Computed values

1. BaFe2S4 (space group P6322), +2% uniaxial strain along [11-20]: DFT (LDA) net magnetic moment 0.00 μB/atom
2. As1 Mn3 Ni3 P2 (space group No. 174): DFT (r2SCAN) (remark: not the ground state) net magnetic moment 1.12 μB/atom
3. Fe3 Sn1 (space group No. 225), ferromagnetic: DFT (r2SCAN) net magnetic moment 1.89 μB/atom; vs measured: Fe3 Sn1 (P63/mmc): net moment 1.7 μB/atom (at 2 K, by SQUID magnetometry, on a single crystal)
4. full-Heusler CrCo2Al, under biaxial strain of +1.5% in the (111) plane, other dimensions fixed: DFT (LDA) net magnetic moment 0.75 μB/atom; vs measured: unstrained CrCo2Al (L2_1, Fm-3m): saturation moment per atom 0.375 μB (polycrystal, annealed 1200 K, 24 h)
5. As2 Eu1 K1 Ni2 (space group No. 164): DFT (PBEsol) net magnetic moment 0.96 μB/atom
6. spinel cadmium selenochromite (space group No. 227): HSEsol net magnetic moment 0.86 μB/atom; vs measured: saturation moment per atom 0.849 μB (spinel, single crystal, 4.2 K, flux grown)
7. Fe2 Mo1 O10 Sr5 (space group No. 139): PBE+U net magnetic moment 0.67 μB/atom
8. RhCo (space group R-3m), +3% biaxial strain in the (0001) plane: DFT (PBE) net magnetic moment 1.25 μB/atom
9. Re1 S8 Ta1 W2 (space group No. 187): TPSS net magnetic moment 0.05 μB/atom
10. Al2 Ba1 Cr2 O7 (space group No. 63): PBE+U net magnetic moment 0.50 μB/atom
11. K1 Ni2 O4 Rb3 (space group No. 38), under biaxial strain of +2.4% in the (001) plane, other dimensions fixed: DFT (r2SCAN) net magnetic moment 0.40 μB/atom
12. L12 Ni3Pt (space group No. 221): DFT (PBE) net magnetic moment 0.61 μB/atom; vs measured: saturation moment per atom 0.415 μB (Cu3Au type, 0 K, ordered state)
13. Eu1 Ga1 Ni2 (space group No. 62): PBE+U net magnetic moment 1.75 μB/atom
14. Cu3 Fe3 Mo1 O8 (space group No. 166): DFT (r2SCAN) net magnetic moment 0.95 μB/atom
15. Co3 Pt2 (space group No. 12), same cell size and shape as Co3Ni2: LDA (VWN) net magnetic moment 0.77 μB/atom
16. Cr1 Ta1 Te4 (space group No. 187): DFT (LDA) net magnetic moment 0.00 μB/atom
17. Fe3 O6 Te1 (space group No. 146): rSCAN net magnetic moment 0.45 μB/atom
18. Ag1 O2 V1 (space group No. 92): PBE+U net magnetic moment 0.50 μB/atom
19. B2 MnNi (space group No. 221), +2.4% equibiaxial strain in (110): DFT (r2SCAN) (remark: not the ground state) net magnetic moment 0.00 μB/atom
20. Ni3 O6 Se1 (space group No. 146): BLYP (remark: not the ground state) net magnetic moment 0.60 μB/atom
21. Bi1 Mn2 O6 Sb1 (space group No. 8): SCAN net magnetic moment 0.80 μB/atom
22. Ge1 Ni4 O8 Si1 (space group No. 216), -4.5% equibiaxial strain in (001): DFT (PBE) net magnetic moment 0.57 μB/atom
23. alpha-cobalt metal (space group No. 194): DFT (LDA) net magnetic moment 1.59 μB/atom; vs measured: saturation moment per atom 1.716 μB
24. SrCaTiMnO6 (space group Pmmm), +1.5% biaxial strain in the (001) plane: DFT (r2SCAN) net magnetic moment 0.30 μB/atom
25. Rb2KCo2O4 (space group Fdd2): DFT (r2SCAN) net magnetic moment 0.11 μB/atom
26. Mo1 O4 Sn1 (space group No. 65), under +1.2% shear between [010] and [100]: DFT (PBE) net magnetic moment 0.00 μB/atom
27. half-Heusler MnPdSb (space group F-43m): DFT (PBE) net magnetic moment 1.36 μB/atom; vs measured: saturation moment per atom 1.32 μB (C1b)
28. S8 Ta1 Ti2 V1 (space group No. 35), +0.5% equibiaxial strain in (100): DFT (PBE) net magnetic moment 0.13 μB/atom
29. FeVO4 (space group Cmmm), at 15 GPa: DFT (PBE) net magnetic moment 0.25 μB/atom
30. Cr2Cl5 (space group C2/c): DFT (PBE) net magnetic moment 1.00 μB/atom
31. Al2 Cr1 N3 (space group No. 59): DFT (PBEsol) (remark: not the ground state) net magnetic moment 0.40 μB/atom
32. Mn1 Pt6 Si1 (space group No. 123): DFT (PBEsol) (remark: not the ground state) net magnetic moment 0.00 μB/atom